Computed values

formula, space group, case, method, remark, result, observed
rhombohedral LuScNi₂Sb₂, "R3m, rhombohedral", "neutral scandium on the lutetium site (Sc(Lu)), relative to the pure elements, supercell of 24 atoms", DFT-r2SCAN, -, formation energy -0.1 eV, -
orthorhombic RbCuTiPN, "Pmm2, orthorhombic", -, DFT-PBE, doubtful: it includes the strain energy of another functional's geometry, energy of mixing from RbCuTiN2 and RbCuTiP2 in the P-4m2 structure 15.88 meV/atom, -
trigonal Ga₅AlP₃Sb₃, "P3m1, trigonal", "neutral antimony on the phosphorus site (Sb(P)) (site 3 of 3), relative to the pure elements, supercell of 36 atoms", PBE+D3, doubtful: it includes the strain energy of another functional's geometry, formation energy 0.4 eV, -
In4Sb3P, P-43m, -, DFT-PBE, -, bulk modulus 41 GPa, -
rhombohedral HfZrC₂, "R-3m, rhombohedral", -, DFT-PBEsol, -, density of states within about 0.4 eV of the Fermi level 0.141 states/eV per atom, -
rhombohedral TiSi₄C₅, "R3m, rhombohedral", "phosphorus at the carbon position (P(C)) (site 2 of 5), substituted fraction x = 1/20", DFT-PBE, -, substitution energy 1.4 eV, -
LiCl, I4/mmm, -, DFT-PBE, -, volume 17 Å³/atom, LiCl (Fm-3m): volume = 17.00 Å³/atom (diffraction)
rhombohedral BiSbSTe₂, "R3m, rhombohedral", -, MACE-MPA-0+D3(BJ) (machine-learned potential), -, bulk modulus 44 GPa, -
orthorhombic Pd₄ZnAl, "Pmn2₁, orthorhombic", -, DFT-PBEsol, -, volume 14 Å³/atom, -
tetragonal In₇As₆Sb, "I-4m2, tetragonal", "neutral indium vacancy (V(In)) (site 4 of 4), relative to the pure elements, supercell of 28 atoms", DFT-PBEsol, -, formation energy 2.3 eV, -
FeSi-type ruthenium monosilicide, -, -, HSE03, -, calculated widest gap near the Fermi level 0.801 eV; calculated gap between filled and empty levels 0.801 eV, band gap = 0.26 eV (electrical transport)
TiNbCo4, F-43m, "Ni substituting for Co, 1 in 16", DFT (LDA), -, density of states within about 0.4 eV of the Fermi level 1.388 states/eV per atom, -
hexagonal SrIn₂, "P6₃/mmc, hexagonal", "(10-10) slab, film thickness 8.7 Å", RPBE+D3, -, work function 4.1 eV, -
cubic Al₃BAs₄, "P-43m, cubic", -, DFT-PBE, -, birefringence (extraordinary less ordinary index) 0.000, -
hexagonal Co₂Al₅, "P6₃/mmc, hexagonal", "silicon at the aluminum position (Si(Al)) (next to 10 Al and 3 Co), substituted fraction x = 1/20", DFT-r2SCAN, "doubtful: the average over energy may be far from the value at the Fermi level itself, and can even change the other way", density of states within about 0.4 eV of the Fermi level 0.261 states/eV per atom, -
hexagonal HfVN₂, "P-6m2, hexagonal", "(11-20) slab, film thickness 5.3 Å", DFT-PBEsol, -, density of states within about 0.2 eV of the Fermi level 0.512 states/eV per atom, -
vacancy-ordered double perovskite Cs2SnCl6, Fm-3m, "(111) surface, 18.6 Å film", revPBE, doubtful: it includes the strain energy of another functional's geometry, surface energy 0.0 J/m2, -
ZrHfO4, P21/m, "(010) surface, 3.4 Å film", DFT-PBEsol, -, mean distance to the nearest neighbour 1.957 Å; distance between the film's outermost nuclei 2.520 Å; shortest distance between two atoms 1.918 Å, -
cubic CaLa, "Pm-3m, cubic", -, DFT-PBE, -, calculated band gap 0.0 eV, -
orthorhombic ZrV₂Si₆, "C222, orthorhombic", -, LDA+SOC, doubtful: it includes the strain energy of another functional's geometry, formation energy -0.5 eV/atom, -
rhombohedral Ti₈C₅, "R-3m, rhombohedral", "selenium at the carbon position (Se(C)) (site 3 of 3), substituted fraction x = 1/10", DFT-PBEsol, -, substitution energy 0.2 eV, -
rhombohedral GeSb₂Se₂Te₂, "R3m, rhombohedral", "neutral selenium vacancy (V(Se)) (next to 3 Ge and 3 Sb), relative to the pure elements, supercell of 28 atoms", optB88-vdW, doubtful: it includes the strain energy of another functional's geometry, formation energy 1.6 eV, -
monoclinic Co₂CuAuIn₃Al₃, "Pm, monoclinic", -, DFT (LDA), -, density of states within about 0.4 eV of the Fermi level 0.383 states/eV per atom, -
MnFe2Co, P4mm, "(110) surface, 4.0 Å film", DFT-PBE, -, mean distance to the nearest neighbour 2.400 Å; distance between the film's outermost nuclei 2.899 Å; shortest distance between two atoms 2.353 Å, -
monoclinic CuGaAsCl, "Cc, monoclinic", -, DFT-PBE, -, lattice constant a 8.513 Å; lattice constant b 7.915 Å; lattice constant c 7.041 Å; density 4.152 g/cm³; mean distance to the nearest neighbour 2.352 Å; β of the conventional cell 124.7 °, -
Li8BC7, P-1, middle pair, DFT-PBEsol, -, interaction energy of the pair (negative for attraction) -3.884 eV, -
orthorhombic LaYO₂I₂, "Imma, orthorhombic", -, PBE+D3(BJ), -, shear modulus (Hill average) 23.32 GPa; Young's modulus (Hill average) 56.84 GPa; highest zone-centre vibration of the computed cell 544.0 cm⁻¹; energy of mixing from LaOI and YOI in the P4/nmm structure 11.11 meV/atom; Poisson's ratio (Hill average) 0.219, -
iridium, -, "(001) film, thickness ≈ 10 Å, Ru substituted for the outermost Ir", DFT-PBEsol, -, mean distance to the nearest neighbour 2.625 Å; height between the outermost atoms 7.441 Å; distance from a replaced site to the nearest atom of the rest of the film 2.604 Å, -
B2 nickel monoaluminide, -, "neutral nickel on the aluminum site (Ni(Al)), 32-atom supercell, Ni-rich conditions", DFT-r2SCAN, -, formation energy -0.2 eV, -
Pb₂SeS, -, sheet, optB88-vdW, doubtful: the cell and its end members may not have kept one structure, energy of mixing from PbSe and PbS as such sheets 10.39 meV/atom, -
W2Mo2GeSi7, Pm, "neutral Si vacancy (site 7 of 7), 24-atom cell, from the pure elements", PET-OMAD-S (machine-learned potential), -, formation energy 2.4 eV, -
monoclinic Cd₂As₃I, "C2/c, monoclinic", "(001) slab, film thickness 11.7 Å", revPBE, doubtful: it includes the strain energy of another functional's geometry, surface energy 0.4 J/m2, -